ordered Mg0.5Cd0.5Se(11-20) surface (R-3m), 3.9 Å film by DFT (PBE) -> ionisation energy 5.3 eV
ordered Mg0.125Zn0.875O (Pm), substitutional Cu impurity at the Zn site (site 7 of 7), 14.3% Cu by PBE+U -> net spin magnetic moment per cell 1 μB, max. atomic spin moment ms 0.796 μB
ZrSnS4 (P2/m), ultrathin sheet, 2 layers by hybrid DFT (HSE06) -> calculated band gap 1.1 eV
SbGaSe2Te (C2/m), ultrathin sheet, 1 layer by r2SCAN+rVV10 -> electron work function 5.4 eV
Cu2O (Pn-3m), (111) surface, 4.9 Å film by vdW-DF-cx -> ionisation energy 5.3 eV; vs measured: ionisation energy 5.62 eV (cuprite, simple cubic, (111) face, 300 K, photoemission with 6 eV laser light)
Fe3NiP2(100) surface (Pmn21), 3.5 Å film by DFT (PBEsol) -> surface formation energy 2.3 J/m2
ordered Sn0.5Ge0.5O2 (Pmn21) by MACE-MPA-0 (machine-learned potential) -> cell volume per atom 11 A^3/atom
Pb2F2ClBr (P4mm), substitutional S impurity at the Cl site, 1 in 4 by hybrid DFT (HSE06) -> calculated width of the largest electronic gap close to EF 1.913 eV, calculated HOMO-LUMO energy gap ΔEHL 1.857 eV, net spin magnetic moment per cell 1 μB, max. atomic spin moment ms 0.529 μB